1. BaYSe2H (space group P4/mmm): CAM-B3LYP theoretical E<sub>gap</sub> 5.2 eV
2. Hf4BO3 (space group Pm-3m): DFT-r2SCAN mean atomic volume 12 Å^3/atom
3. C<sub>4</sub>H<sub>8</sub>N<sub>2</sub>OS (space group P2<sub>1</sub>/c), under an applied pressure of 4 GPa: PET-OMAD-S+D3(BJ) (machine-learned potential) (remark: without LO-TO splitting) highest Γ-point phonon frequency 3322 1/cm
4. BaPb2P2O8 (space group R3m): DFT-PBEsol (remark: without LO-TO splitting) highest Γ-point phonon frequency 1033 1/cm
5. NiZrSi<sub>2</sub> (space group Cmcm): PBEsol+DMFT largest screened d-shell local moment in the paramagnetic phase 0.012 μB, largest unscreened (instantaneous) d-shell local moment 0.945 μB, quasiparticle mass renormalization 1.018
6. ZnCoTi<sub>2</sub> (space group P4/mmm): DFT (LDA) theoretical E<sub>gap</sub> 0.0 eV
7. FeLaMg<sub>2</sub>Ba (space group P4/mmm), biaxially strained by +2% in the (001) plane: DFT-r2SCAN mean atomic volume 29 Å^3/atom
8. Sr2MnWO6 (space group P21/c): DFT-HSE06 (remark: not the ground state) maximum local spin moment 4.404 μB [measured: ordered moment 4.54 μB (for Mn, 2.4 K, neutron powder diffraction)]